Calculated properties

compound; symmetry; theory; result
GdPt2Cd5 intermetallic; Immm; the Hubbard-I limit (on PBEsol, with multiplets scaled to measurement); "f-ion valence in the Hubbard-I approximation 3; VB → f electron transfer energy in the Hubbard-I limit 4.4 eV"
FeOsO4 (iron osmium oxide); P21/c; r²SCAN+U; crystal density 8.04 g/cm3
CrFe2B2; P4/mbm; GGA-PBE; "crystal density 7.02 g/cm3; decomposition energy (negative if stable) 177 meV per atom; cohesive energy 5.51 eV/atom; Fermi-level density of states 0.92 per eV per atom"
BaPdS2; Cmcm; optB86b-vdW; atomic volume 25.1 Å3/atom